Computed values

| Formula | Symmetry | System | measured | Method | Remark | Result |
|---|---|---|---|---|---|---|
| hexagonal ordered InSe₀.₅S₀.₅ | P-6m2, #187 | Hg_In (next to 1 In and 3 Se), 6.25% Hg-doped | - | PBE+D3(BJ) | - | cell parameter a 3.969 Å; lattice parameter c 16.00 Å; average nearest-neighbor distance at the 4-coordinate dopant site 2.700 Å; relative change in mean atomic volume -0.558 % |
| trigonal C4 Ge4 Si7 Sn1 | P3m1, #156 | - | - | GGA-PBEsol | - | E_form 0.35 eV per atom |
| TiC | - | (001) film, about 9 Å thick, with Hf for the outermost Ti | - | WC | - | density of electronic states g(E) within roughly 0.2 eV on either side of the Fermi level 0.184 states/eV per atom |
| tetragonal ordered MgS₀.₆Te₀.₄ | I-4m2, #119 | (100) face, d_slab = 6.4 Å | - | GGA-PBE | - | VBM depth below vacuum 5.18 eV |
| C15 MgCu₂ | - | V_Mg⁰, 24-atom cell, Cu-rich growth conditions | - | PET-MAD-S 1.6 (machine-learned potential) | - | defect formation energy 1.41 eV |
| LaAgOS | P4/nmm | - | a = 4.05, c = 9.039 Å (X-ray diffraction) | GGA-PBEsol | - | cell parameter a 4.033 Å; lattice parameter c 8.848 Å |
| hexagonal GOS | - | - | volume = 17.15 Å³/atom (293 K, diffraction) | SevenNet-l3i5 (machine-learned potential) | - | volume per atom 17.4 Å^3/atom |
| diamond cubic silicon | - | - | volume = 20.02 Å³/atom (298 K, diffraction) | LDA | - | volume per atom 19.8 Å^3/atom |
| trigonal Te | P3121 | neutral F interstitial, 27-atom cell, from the pure elements | - | GGA-PBEsol | doubtful | defect formation energy -1.58 eV |
| IrAl3 | Pm-3m | (111) surface, 11.1 Å film | - | GGA-PBEsol | - | WF 4.52 eV |
| SrGaSiH | P3m1 | (11-20) surface, 6.3 Å film | - | GGA-PBE | - | WF 3.88 eV |
| rhombohedral C3 Pb1 Si3 Sn1 | R3m, #160 | two-dimensional structure, number of layers: 1 | - | rev-vdW-DF2 | - | mean distance to the closest neighbouring atom 2.059 Å; thickness between the outermost atoms 10.66 Å; cell parameter a 3.140 Å |